First-principles data

Crystal, Space group, Case, Functional, Remark, Result, observed
Sn3S5Se, "P3m1, No. 156", "ε_biax = -2.25% in the (0001) plane, all other strains zero", LDA, -, calculated minimum direct energy gap 1.160 eV, -
ilmenite-type MgSnO3, -, -, LDA, -, low-frequency dielectric constant 9.9, "MgSnO3 (phase not stated): static permittivity 33 (ceramic, 293 K, at 1 MHz)"
TiMoN2, "P-3m1, No. 164", at a pressure of 15 GPa, GGA-PBE, -, density of states within about 0.2 eV of the Fermi energy 0.264 states/eV per atom, -
ordered AuGa0.5Al1.5, "Pmmm, No. 47", -, GGA-PBE, -, volume per atom 19.4 Å³ per atom, -
As2Se3, "C2/m, No. 12", -, revPBE+D3(BJ), without LO-TO splitting, highest optical phonon frequency at Γ 247 1/cm, -
B4PN3, P-43m, -, WC, -, directional harmonic mean hole mass ⟨1/m_h*⟩⁻¹ 0.419 mₑ, -
ordered Zr0.5Ti0.5Si, "Pmc2_1, No. 26", -, LDA, -, volume per atom 15.7 Å³ per atom, -
Sc4In3YN8, "Pm, No. 6", "(001) biaxial strain, ε = -1.6%", HSE06, -, calculated minimum direct energy gap 1.983 eV, -
CaTiO3, Amm2, -, MACE-MPA-0 (machine-learned potential), -, volume per atom 12.0 Å³ per atom, CaTiO3 (Pnma): volume 11.18 Å³/atom (diffraction)
Cs2FeGaS4, C2, -1.5% biaxial strain in the (001) plane, LDA, doubtful, CBM effective mass 3.15 mₑ, -
MnSb2Se2Te2, -, sheet, vdW-DF2, -, CBM effective mass 0.10 mₑ, -
Si3GeAs4SeO, "P1, No. 1", -, GGA-PBEsol, -, volume per atom 23.0 Å³ per atom, -
Ta2WMoS8, "Pmm2, No. 25", -, r2SCAN+D3(BJ), -, density of states within about 0.4 eV of the Fermi energy 0.373 states/eV per atom, -
Pb3Zr2TiO9, "Pm, No. 6", -, MACE-MPA-0 (machine-learned potential), -, lowest optical phonon frequency at Γ (imaginary shown as negative) -48.74 1/cm, -
Ga8P7Sb, Cm, +1.5% uniaxial strain along [010], PET-OMat-S (machine-learned potential), -, E(ε) − E(0) 1.685 meV/atom; stress along the uniaxial loading direction (positive for tension) 1.613 GPa, -
Hf2CS2, "I4/mmm, No. 139", -, GGA-PBE, doubtful: it includes the strain energy of another functional's geometry, ΔE_f -0.88 eV/atom, -